First-principles data

With DFT-LDA, we obtain for monoclinic WNbS3Se [Pm, No. 6] a computed electronic band gap of 0.0 eV.
With DFT (PBEsol), we obtain for monoclinic HfTiN2O [Cm, No. 8] (+1.12% shear, axes [100] and [010]) a mean nearest-neighbor separation of 2.021 Å, a shortest Ti nearest-neighbour distance of 1.906 Å and a maximum first-shell Ti–neighbour separation r_max of 2.301 Å.
Calculations on Al4As3Sb [R3m] (-2% biaxial strain in the (0001) plane) with GFN1-xTB (tight binding) yield a mean atomic volume of 22 Å³/atom.
With MACE-MPA-0+D3(BJ) (machine-learned potential), we obtain for rhombohedral NaLiTaNbO6 [R3, No. 146] (+1.2% uniaxial deformation along [0001]) a mean atomic volume of 12 Å³/atom.
With r2SCAN meta-GGA, we obtain for tetragonal PbSrNb2O6 [I-42m, No. 121] a mean atomic volume of 13 Å³/atom.
Calculations on tetragonal WRu [P4/mmm, No. 123] with WC yield a density of states within about 0.2 eV of the Fermi energy of 0.972 states/eV per atom and an avg. Fermi velocity vF of 6.091 10⁵ m/s.
Calculations on tetragonal La3Si2 [P4/mbm, No. 127] with SevenNet-0 (machine-learned potential) yield a mean atomic volume of 28 Å³/atom.
With DFT (PBEsol), we obtain for CdCeRu2O6 [R32] (at 2 GPa) a mean atomic volume of 11 Å³/atom.
Calculations on hexagonal Nd3MnBi5 [P63/mcm, No. 193] with DFT (PBE) yield a mean atomic volume of 29 Å³/atom. Experimentally, it has a volume of 28.09 Å³/atom (193 K, diffraction).
With PBE+D3(BJ), we obtain for trigonal In4Te2SeS [P3m1, No. 156] (under biaxial strain of +1.5% in the (0001) plane) an εzz (z normal to the (0001) plane) of -1.217 %.
Calculations on monoclinic Au3InSb [P2/m, No. 10] (+1.5% uniaxial deformation along [001]) with DFT (PBEsol) yield a computed electronic band gap of 0.0 eV.
With WC, we obtain for VCrB7C [Pm] (+1.5% biaxial strain in the (001) plane) a mean atomic volume of 8 Å³/atom.
Calculations on orthorhombic ordered Zr0.5Hf0.5Cu [Pmma, No. 51] (under an applied pressure of 16 GPa) with DFT (PBE) yield a maximum first-shell Hf–neighbour separation r_max of 3.175 Å and a volume change of -10.12 %.
Calculations on rhombohedral TiCrCSi [R3m, No. 160] (-4.5% uniaxial deformation along [0001], cell otherwise fixed) with rSCAN yield a density of states within about 0.2 eV of the Fermi energy of 0.783 states/eV per atom and an avg. Fermi velocity vF of 2.369 10⁵ m/s.
Calculations on hexagonal Ir11Ni [P-6m2, No. 187] (under an applied pressure of 6 GPa) with PET-OMAD-S (machine-learned potential) yield a frequency of the lowest Γ-point optical mode (negative values denote imaginary frequencies) of 29.83 1/cm.
Calculations on monoclinic GaAl4BN6 [Cm, No. 8] with DFT (PBE) yield an a of 11.26 Å, a lattice constant b of 3.066 Å, a c-axis length of 7.209 Å, a mass per unit volume of 3.761 g cm⁻³, a mean nearest-neighbor separation of 1.796 Å and an angle β between the conventional lattice vectors a and c of 104.7 deg.
With HSEsol, we obtain for Zn3InAlO6 [R3m] (-0.5% biaxial strain in the (0001) plane) a computed electronic band gap of 3.0 eV.
Calculations on trigonal ordered Hf0.6Zr0.4Se2 [P-3m1, No. 164] (under biaxial strain of -0.5% in the (0001) plane) with PBE+D3(BJ) yield an εzz (z normal to the (0001) plane) of 0.188 %.
With r2SCAN meta-GGA, we obtain for chalcopyrite BeSiN2 (+1.2% uniaxial deformation along [001]) a computed electronic band gap of 4.3 eV.
With PW91, we obtain for a nanosheet of SnCrTe3 a total magnetic moment per atom of 0.6 Bohr magnetons per atom.
With DFT (PBEsol), we obtain for alpha-quartz SiO2 [P3121] (+1.2% biaxial strain in the (0001) plane) a static dielectric constant κ of 5. Experiment gives unstrained SiO2 (quartz, P3121) a static permittivity of 4.6 (298 K, at 1 MHz).
Calculations on hexagonal WN [P63/mmc, No. 194] with r2SCAN meta-GGA yield a density of states within about 0.2 eV of the Fermi energy of 0.632 states/eV per atom, an avg. Fermi velocity vF of 4.415 10⁵ m/s, a Hill-averaged shear modulus GH of 119.7 GPa, a Hill-averaged Young's modulus of 325.6 GPa, an elastic stiffness coefficient c11 of 611.6 GPa and an elastic stiffness coefficient c12 of 254.8 GPa. As measured, WN (phase not stated) has a Young's modulus of 390 GPa (single crystal).
With mBJ, we obtain for Pb4SSeTe2 [R3m] (+1% biaxial strain in the (0001) plane) a computed minimum direct band gap of 0.869 eV.
With DFT (PBE), we obtain for trigonal ordered Cd0.5Zn0.5Se [P3m1, No. 156] (in the CdZnS2 lattice) a computed electronic band gap of 1.0 eV. When unstrained Cd0.5Zn0.5Se (alloy, F-43m) is measured, the band gap is 2.1 eV (experimental value quoted from Adachi's 2009 compilation).